Simulation summary

rock-salt InTe; r2SCAN; volume: 30 Å³ per atom [experimental value: volume 29.22 Å³/atom (diffraction)]
CuZn2AlSe4 [I-42m]; HSE06; volume: 23 Å³ per atom
Sc4SeS3 [Cmmm]; r2SCAN; volume: 18 Å³ per atom
Y2Ge2O7 [P2_1/m]; r2SCAN; volume: 14 Å³ per atom [experimental value: Y2Ge2O7 (P41212): volume 13.02 Å³/atom (diffraction)]
CrTiVSe4 [Cm]; r2SCAN; volume: 20 Å³ per atom
Ag2MgGeO4 [I-4]; r2SCAN+rVV10; volume: 14 Å³ per atom
(C6H16O2N4)F2 [P2_1/c]; HSE06+D3; volume: 8 Å³ per atom
LaNiSi2 [Cmcm]; r2SCAN; volume: 18 Å³ per atom
MnPtAsO6 [P-31c]; r2SCAN; volume: 10 Å³ per atom
W2O3I4 [C2/m]; r2SCAN+rVV10; volume: 26 Å³ per atom
NaSr2UF8 [I4/mmm]; r2SCAN+U; volume: 16 Å³ per atom
LuNbN2 [P63/mmc]; rev-vdW-DF2; volume: 12 Å³ per atom
In3Se4 [R-3m]; optB86b-vdW; volume: 25 Å³ per atom
Ni5Pt3 [P4/mmm]; r2SCAN; volume: 12 Å³ per atom
LaSnSbO6 [P312]; r2SCAN; volume: 14 Å³ per atom
BaAg2Te2 [Pnma]; HSE06+D3; volume: 28 Å³ per atom
AgCuZnSnTe4 [I-4]; r2SCAN+rVV10; volume: 30 Å³ per atom
Ca4FeAl5Si6O24(OH)2 [Pm]; r2SCAN+U; volume: 10 Å³ per atom
Y5Au2Si2 [Cmce]; r2SCAN; volume: 24 Å³ per atom
Ca3Cu3Ga8 [Immm]; r2SCAN; volume: 18 Å³ per atom
Ti3SnO8 [P2/m]; r2SCAN; volume: 11 Å³ per atom
Nd3CuSiS7 [P6_3]; r2SCAN+rVV10; volume: 21 Å³ per atom
lacunar spinel GaV4Se8 [F-43m]; r2SCAN; volume: 20 Å³ per atom [experimental value: volume 20.02 Å³/atom (diffraction)]
AlTi2O5 [Cmcm]; HSE06; volume: 11 Å³ per atom